DFT results

monoclinic Bi1 Ir1 Se1 (P2₁/c, #14), (010) slab, 9.5 Å film; DFT-PBEsol; computed E_gap 0.00 eV
tetragonal Bi1 O8 V2 Y1 (I-4m2, #119), (100) slab, 7.2 Å film; DFT-PBEsol; computed E_gap 3.07 eV [lab value: bulk Bi0.5Y0.5VO4 (alloy, I41/amd): band gap = 2.7 eV (diffuse reflectance onset)]
monoclinic Au1 Cu8 Ni2 (C2/m, #12), (001) slab, 11.0 Å film; vdW-DF3-opt1; computed E_gap 0.00 eV
W3RuIr2 (P4/mmm), (101) surface, 10.7 Å film; TM; computed E_gap 0.00 eV
tetragonal Mo4 Ta1 W5 (P4/mmm, #123), (110) slab, 8.9 Å film; DFT-PBEsol; computed E_gap 0.00 eV
NbCo2Te3 (P21/m), sheet, 2 layers; DFT-HSE06; computed E_gap 0.00 eV
monoclinic Au2 Cu1 Sn4 (C2/m, #12), (110) slab, 11.6 Å film; DFT-HSE06; computed E_gap 0.00 eV
rhombohedral Ga1 In1 S1 Se2 (R3m, #160), sheet, 3 layers; HSE06+D3(BJ) (remark: doubtful: the run may have ended in a false, metastable or unconverged electronic or spin state); computed E_gap 0.37 eV
W2Pt4Ni3 (C2/m), (001) surface, 15.1 Å film; BLYP; computed E_gap 0.00 eV
V, (111) film, about 8 Å thick; HISS; computed E_gap 0.00 eV
orthorhombic Au1 Ba1 Sc1 Te3 (Cmcm, #63), (110) slab, 4.2 Å film; DFT-HSE06 (remark: doubtful: the cells may differ in a second way, such as a distortion that only some of them made, so their differences needn't come from the stated change); computed E_gap 1.26 eV
orthorhombic As2 K1 Na5 (Immm, #71); DFT-PBEsol; computed E_gap 0.00 eV
tetragonal Au1 Ga2 Pd5 Sr2 (P4mm, #99); DFT (LDA); computed E_gap 0.00 eV
cubic Pb3 Yb1 (Pm-3m, #221); DFT-HSE06; computed E_gap 0.00 eV [lab value: band gap = 0 eV (L1_2, a metal, no gap)]
tetragonal Al1 Cu4 (I4/m, #87), (101) slab, 9.2 Å film; DFT-HSE06; computed E_gap 0.00 eV
orthorhombic Co1 Nb1 (Pnma, #62), (001) slab, 10.0 Å film; DFT (LDA); computed E_gap 0.00 eV
L12 Pt3Sn (Pm-3m), (311) surface, 3.6 Å film; DFT-HSE06; computed E_gap 0.00 eV
trigonal Al3 Cu3 Pt4 (P3m1, #156), (11-20) slab, 6.2 Å film; WC; computed E_gap 0.00 eV
tetragonal As1 In3 P2 (I-4m2, #119); B1WC; computed E_gap 0.95 eV
CuMoO₄-III, (100) slab, 13.9 Å film; DFT-r2SCAN (remark: not the ground state); computed E_gap 0.36 eV
orthorhombic Al1 Ca3 Ir6 Nb3 Zn2 (F222, #22); DFT-HSE06; computed E_gap 0.00 eV
Nb3VGa2C2 (P3m1), (11-20) surface, 7.7 Å film; DFT-HSE06; computed E_gap 0.00 eV
Mg3Au2Ag2 (R-3m), (0001) surface, 6.7 Å film; DFT-PBEsol; computed E_gap 0.00 eV
tetragonal Al1 La5 Mg4 (P4/mmm, #123), (110) slab, 5.5 Å film; DFT-HSE06; computed E_gap 0.00 eV